Within DFT-PBEsol, SnHfO4 (Pmc21) is found to have a theoretical electronic band gap of 2.64 eV.
TaNbWC3 (P3m1) (-1.5% uniaxial strain along [0001]) was studied in DFT-r2SCAN, where its theoretical electronic band gap equals 0.00 eV.
HfTi5O6 (P-6) was studied in DFT-PBE, where its theoretical electronic band gap equals 0.00 eV.
Within HSE06@PBE, wurtzite CdS (P63mc) is found to have a theoretical electronic band gap of 2.13 eV. When CdS (P63mc) is measured, the band gap is 2.4 eV (bulk).
ScIn3Al2N6 (P3m1) (+3% uniaxial strain along [0001]) was studied in DFT-PBEsol, where its theoretical electronic band gap equals 0.58 eV.
Within DFT-r2SCAN, PtFeGe2 (P21) (biaxially strained by -2.4% in the (001) plane) is found to have a theoretical electronic band gap of 0.00 eV.
ordered In0.5Al0.5Sb (P-4m2) (biaxially strained by +2% in the (110) plane) was studied in B3LYP, where its theoretical electronic band gap equals 1.35 eV.
NbTiN2 (Pmm2) (in the unit cell of TiWN2) was studied in DFT (LDA), where its theoretical electronic band gap equals 0.00 eV.
Sn3S5Se (P3m1) (biaxially strained by -2.25% in the (0001) plane) was studied in PBE0@PBE, where its theoretical electronic band gap equals 1.94 eV.
SiSSe (P3m1) (+2.25% shear strain between [1-100] and [0001]) was studied in DFT (LDA), where its theoretical electronic band gap equals 0.49 eV.
Within DFT (LDA), Ruddlesden-Popper Sr2HfO4 (I4/mmm) is found to have a theoretical electronic band gap of 3.52 eV.
Within HSE06@PBE, NbTaMgO6 (P-421m) (uniaxial strain ε = -2.4% along [001]) is found to have a theoretical electronic band gap of 4.37 eV.
B1 MgS was studied in B3LYP, where its theoretical electronic band gap equals 4.26 eV.
SnBi2MgO6 (Cm) (5 GPa) was studied in DFT-r2SCAN, where its theoretical electronic band gap equals 3.10 eV.
ZrBaO3 (P63/mmc) was studied in HSE06@PBE, where its theoretical electronic band gap equals 5.00 eV. Measurements on ZrBaO3 (cubic perovskite, Pm-3m) find a band gap of 5.3 eV.
A free-standing 2D crystal of ordered GaSe0.25S0.75 (uniaxially strained in-plane by -0.8%, normal to a shortest lattice vector) was studied in HSE06@PBE, where its theoretical electronic band gap equals 3.19 eV.
SnPbSSe (P-6m2) (1 GPa) was studied in MS2, where its theoretical electronic band gap equals 0.28 eV.
ordered SnS0.5Te0.5 (Cm) (uniaxial strain ε = -3% along [100]) was studied in DFT-PBE, where its theoretical electronic band gap equals 0.00 eV.
Within rSCAN, ordered PbSe0.2Te0.8 (C2/m) is found to have a theoretical electronic band gap of 1.00 eV.
SnS2 (P42/mnm) was studied in SCAN, where its theoretical electronic band gap equals 0.00 eV. Experimentally, SnS2 (hexagonal, P-3m1) has a band gap of 2.3 eV.
Pb5C4Ge (P3m1) was studied in rev-vdW-DF2, where its theoretical electronic band gap equals 0.00 eV.
Within GW (G₀W₀@PBE), Zn3CdS3Se (R3m) (uniaxial strain ε = -1.5% along [0001]) is found to have a theoretical electronic band gap of 2.38 eV.
Within DFT-PBE, B2Te5 (I4/m) is found to have a theoretical electronic band gap of 0.82 eV.
Within GW (G₀W₀@PBE), wurtzite LiBr (P63mc) is found to have a theoretical electronic band gap of 7.57 eV. When LiBr (Fm-3m) is measured, the band gap is 7.6 eV.
Within HSE06@PBE, TaSbO5 (Pm) (biaxially strained by -1.5% in the (001) plane) is found to have a theoretical electronic band gap of 3.35 eV.
AlSc3YN5 (Cm) was studied in vdW-DF, where its theoretical electronic band gap equals 0.46 eV.
rock-salt YN (Fm-3m) (-0.8% biaxial strain in the (001) plane) was studied in DFT-PBEsol (remark: doubtful: the gap is so narrow that the bands may be crossed or inverted), where its theoretical electronic band gap equals 0.02 eV. In the lab, unstrained YN (Fm-3m) shows a band gap of 1.5 eV.
Within HSE06@PBE, LiPSe2 (Cc) is found to have a theoretical electronic band gap of 1.46 eV.
Within DFT (LDA), LiCs2SbBr6 (Amm2) (applied [001]–[100] shear of +0.75%) is found to have a theoretical electronic band gap of 0.50 eV.
A sheet of ZnAl2S4 was studied in DFT-PBEsol, where its theoretical electronic band gap equals 1.47 eV.
Within DFT-PBEsol, ZnCdMgTe3 (P3m1) (biaxially strained by -0.5% in the (0001) plane) is found to have a theoretical electronic band gap of 0.91 eV.
FeCoB2 (Pmn21) (+1.5% uniaxial strain along [010]) was studied in DFT-PBEsol, where its theoretical electronic band gap equals 0.00 eV.